Calculated properties

Q: What does GW (G₀W₀@PBE) give for ordered MgS₀.₅Se₀.₅ [P3m1]?
A: The calculated bandgap is 4.18 eV.

Q: What does SevenNet-l3i5+D3(BJ) (machine-learned potential) give for Sr2HfTiO6 [Pmm2] (+2% uniaxial strain along [010])?
A: The V/N is 13.3 Å³/atom.

Task: estimate the PET-OMat-S (machine-learned potential) result for VSiC2 [P3m1].
Answer: V/N 11.0 Å³/atom

Q: What does GGA-PBEsol give for AlO₆ScY₂ [R3]?
A: The ρ is 4.787 g/cm^3, the mean nearest-neighbour (NN) spacing is 2.019 angstrom, the a is 5.437 angstrom, the lattice constant c is 14.06 angstrom and the Y-site bond length averaged over the 6 nearest neighbours is 2.261 angstrom.

Q: What does GGA-PBE give for Ag₄AsBiSr [R3m] (remark: doubtful: it includes the strain energy of another functional's geometry)?
A: The enthalpy of formation is -0.23 eV per atom.

Task: estimate the PBE+U result for Fe2Zn2OF6 [Fd-3m].
Answer: magnetic moment 0.00 μB/atom

Q: What does GGA-PBEsol give for ilmenite zinc tin trioxide?
A: The ρ is 6.745 g/cm^3, the mean nearest-neighbour (NN) spacing is 2.030 angstrom, the a is 5.311 angstrom, the lattice constant c is 14.03 angstrom and the shortest interatomic distance involving Sn is 2.047 angstrom.
As measured, ZnSnO3 (R-3) has a = 5.284, c = 14.091 Å (ilmenite, powder X-ray diffraction).

Task: estimate the GGA-PBE result for PdAg2Sn [Fm-3m] (remark: without LO-TO splitting).
Answer: ω_max(Γ) 142 cm-1

Task: estimate the r2SCAN meta-GGA result for ordered In₀.₆Ga₀.₂Al₀.₂P [Imm2].
Answer: maximum distance from P to its first-shell neighbors 2.542 angstrom

Task: estimate the GGA-PBE result for ordered AgIn₀.₅Ga₀.₅S₂ [I4̄] (+1.8% shear strain between [001] and [100]).
Answer: me* 0.11 m_e

Task: estimate the PBE+D3(BJ) result for NbReS2Se2 [R3m] (+1% biaxial strain in the (0001) plane).
Answer: calculated bandgap 0.00 eV

Q: What does GGA-PBEsol give for dipotassium tritelluride [Pnma]?
A: The a is 16.03 angstrom, the unit cell dimension b is 10.15 angstrom, the lattice constant c is 4.438 angstrom, the ρ is 4.239 g/cm^3, the mean nearest-neighbour (NN) spacing is 3.097 angstrom and the distance from potassium to the closest atom in its first coordination shell is 3.469 angstrom.
Measurements on it find a = 15.952, b = 10.343, c = 4.645 Å (diffraction, on the paper's own axes).

Q: What does GGA-PBE give for lead(II) metasilicate [Pm3̄m] (-0.8% biaxial strain in the (111) plane)?
A: The lowest zone-center optical phonon frequency (negative if imaginary) is 123.9 cm-1, the average electronic part of the relative permittivity is 5.925, the orientationally averaged refractive index in the long-wavelength limit is 2.434 and the ne − no is -0.001.
Experimentally, unstrained PbSiO3 (alamosite, P2/c) has a size of the birefringence of 0.021 (single crystal, at 589 nm). Experimentally, unstrained PbSiO3 (monoclinic) has a refractive index of 1.961 (at 589 nm, single value).

Q: What does GGA-PBE give for Nb₅P₆Ta [Imm2] (+1.2% biaxial strain in the (010) plane)?
A: The calculated bandgap is 0.00 eV.

Q: What does GGA-PBEsol give for ordered Mg₀.₅Cd₀.₂₅Zn₀.₂₅O [P4/mmm] (+3% biaxial strain in the (001) plane)?
A: The energy difference ΔE with respect to the unstrained lattice is 13.12 meV atom⁻¹ and the mean in-plane stress (negative in compression) is 6.402 GPa.

Q: What does rVV10 give for Pb₂S₆SnTi [Fm3̄m]?
A: The V/N is 23.8 Å³/atom.

Task: estimate the GGA-PBE result for Ca₂FeO₆Ti [P4/mmm].
Answer: density of states within about 0.2 eV of the Fermi energy 0.266 states/eV per atom, degree of spin polarisation around EF -84.21 % and largest on-site spin moment 2.212 Bohr magnetons

Task: estimate the TPSS result for ordered W₀.₇₅Mo₀.₂₅ [P2/m].
Answer: density of states within about 0.2 eV of the Fermi energy 0.479 states/eV per atom

Q: What does GGA-PBEsol give for CaTe [P63/mmc]?
A: The lowest zone-center optical phonon frequency (negative if imaginary) is 84.60 cm-1.

Q: What does GGA-PBE give for GaN₃ScY [Imm2]?
A: The directional harmonic mean hole mass ⟨1/mh*⟩⁻¹ is 0.555 m_e.

Task: estimate the GGA-PBE result for Mo₂N₆Nb₃Zr [P3m1] (+1.2% biaxial strain in the (0001) plane).
Answer: calculated bandgap 0.00 eV

Task: estimate the rev-vdW-DF2 result for ordered PbZrSe₁.₅Te₁.₅ [Amm2].
Answer: a 6.494 angstrom, unit cell dimension b 7.492 angstrom, lattice constant c 13.37 angstrom, ρ 6.210 g/cm^3 and mean nearest-neighbour (NN) spacing 2.797 angstrom

Task: estimate the GGA-PBE result for WO3 [Pm-3m].
Answer: V/N 13.8 Å³/atom
As measured, WO3 (P21/c) has a volume of 13.22 Å³/atom (diffraction).

Task: estimate the DFT-LDA result for cubic strontium titanium trioxide (+1.6% biaxial strain in the (001) plane, other dimensions held) (remark: without LO-TO splitting).
Answer: ω_max(Γ) 540 cm-1
Measurements on unstrained SrTiO3 (cubic perovskite, Pm-3m) find a highest zone-centre phonon of 544 cm⁻¹ (single crystal, 300 K, infrared ellipsometry).

Q: What does rev-vdW-DF2 give for BiClPbZn [P6̄m2]?
A: The ρ is 7.680 g/cm^3, the mean nearest-neighbour (NN) spacing is 2.877 angstrom, the a is 3.524 angstrom, the lattice constant c is 20.79 angstrom and the Cl-site bond length averaged over the 3 nearest neighbours is 2.454 angstrom.

Task: estimate the r²SCAN+rVV10 result for ordered ZrS₀.₅SeTe₀.₅ [P3m1] (-2% uniaxial strain along [1-100]).
Answer: density of states within about 0.4 eV of the Fermi energy 0.358 states/eV per atom

Task: estimate the DFT-LDA result for Si₄Ta₃Zr [Pmm2] (at 8 GPa).
Answer: density of states within about 0.2 eV of the Fermi energy 0.419 states/eV per atom

Task: estimate the GGA-PBEsol result for scheelite strontium tungsten oxide (at 5 GPa) (remark: doubtful).
Answer: directional harmonic mean hole mass ⟨1/mh*⟩⁻¹ 2.278 m_e

Q: What does GGA-PBEsol give for MgCdHg4O6 [P3m1]?
A: The ρ is 8.771 g/cm^3, the mean nearest-neighbour (NN) spacing is 2.142 angstrom, the a is 3.530 angstrom, the lattice constant c is 18.16 angstrom and the Hg-site bond length averaged over the 4 nearest neighbours is 2.250 angstrom.

Q: What does PBE0 give for ordered AlP₀.₂₅Sb₀.₂₅As₀.₅ [I4̄]?
A: The calculated min. direct gap is 2.429 eV.

Q: What does PBE+D3(BJ) give for CaCl₂H₂K₂ [P4/mmm]?
A: The V/N is 25.9 Å³/atom.

Q: What does GGA-PBEsol give for a nanosheet of HfSe₂SnTe₂ (+0.5% biaxial strain in its plane)?
A: The calculated bandgap is 0.00 eV.